HgSnZn2Te4 (C2/m)
functional: DFT (r2SCAN)
cell volume per atom: 26.7 Å3/atom

Cs2HAuI6 (I4/mmm)
functional: hybrid DFT (HSE06)
calculated band gap: 1.70 eV

CoAl6Ge2 (P-62m), P-62m order with 42% unlike pairs
functional: DFT-PBEsol
density of states within about 0.4 eV of the Fermi energy: 0.425 states/eV per atom

ScB12 (Fm-3m), under 4.5 GPa
functional: WC
density of states within about 0.4 eV of the Fermi energy: 0.079 states/eV per atom

CuNbO3 (R-3)
functional: DFT (r2SCAN)
density: 5.973 g/cc
mean nearest-neighbor separation: 1.949 Å
cell length a: 5.259 Å
c lattice constant: 14.24 Å
mean Cu-site bond distance (CN = 6): 2.242 Å

Cr3PtAu4 (P2/m)
functional: DFT-PBEsol
cell volume per atom: 15.5 Å3/atom

Rh2Ni3 (Immm)
functional: BEEF-vdW
density of states within about 0.2 eV of the Fermi energy: 1.688 states/eV per atom
spin polarisation near the Fermi level: -15.11 %
maximum atom-resolved spin moment: 0.661 μ_B

chalcopyrite AgAlS2 (I-42d)
functional: PBE0
calculated smallest direct gap: 3.589 eV
experiment: band gap = 3.13 eV (single crystal, room-temperature gap)

TaPd7 (I4/mmm), +3% biaxial strain in the (110) plane
functional: DFT (r2SCAN)
cell length a: 3.975 Å
c lattice constant: 15.96 Å
density: 12.21 g/cc
mean nearest-neighbor separation: 2.739 Å
distance from palladium to the closest atom in its first coordination shell: 2.738 Å
longest Pd–neighbour distance in the first coordination sphere: 2.908 Å

NbTaCu2Al4 (C2)
functional: MACE-MPA-0 (machine-learned potential)
ΔH_f: -0.20 eV per atom

rutile VO2, +3.38% shear deformation between [110] and [001]
functional: DFT (r2SCAN)
mean nearest-neighbor separation: 1.899 Å
distance from vanadium to the closest atom in its first coordination shell: 1.889 Å
longest V–neighbour distance in the first coordination sphere: 1.930 Å

HfTi3C3Si (R3m)
functional: r2SCAN+SOC
remark: doubtful: it includes the strain energy of another functional's geometry
ΔH_f: -0.94 eV per atom

VTaCSe2 (P3m1)
functional: HSE06+D3(BJ)
ΔH_f: -0.83 eV per atom

NbRu4Al3 (P4/mmm)
functional: LAK
ΔH_f: -0.79 eV per atom

LaTlInYSe4 (P2/m)
functional: SCAN
remark: doubtful: it includes the strain energy of another functional's geometry
ΔH_f: -1.54 eV per atom

WHfS4 (P-6m2), lattice parameters set to WMoS4 values
functional: rev-vdW-DF2
calculated band gap: 0.00 eV

KNiO6I (P312), +2.4% uniaxial strain along [0001]
functional: RS-DDH
strong-absorption onset (α = 10 μm⁻¹): 3.741 eV
R at 589 nm: 12.75 %
n at 589 nm: 2.111
absorption index k at 589 nm: 0.000
n at 193 nm: 1.780
absorption index k at 193 nm: 0.885

Bi3O4Cl (P4/mmm), on the lattice of Bi3O4Br
functional: LAK
calculated smallest direct gap: 2.186 eV

CsScSSe (R3m)
functional: DFT (r2SCAN)
m_e*: 0.55 mₑ

Ba2Sb2O7 (C2/m), lattice parameters set to Ba2As2O7 values
functional: DFT (LDA)
calculated band gap: 2.30 eV

Ti4MgSiC2 (P-6m2)
functional: hybrid DFT (HSE06)
bulk modulus: 134 GPa

Ca3Mg2Cu2As4 (P-3m1)
functional: SevenNet-l3i5 (machine-learned potential)
ΔH_f: -0.87 eV per atom

Sc4PdPt2Ga (R-3m), +1.5% uniaxial strain along [0001], other dimensions held
functional: HISS
calculated band gap: 0.00 eV

TiW2Mo4Al (R-3m), R-3m configuration, 100% heteroatomic pairs
functional: DFT (r2SCAN)
cell length a: 4.453 Å
c lattice constant: 21.76 Å
density: 11.01 g/cc
mean nearest-neighbor separation: 2.705 Å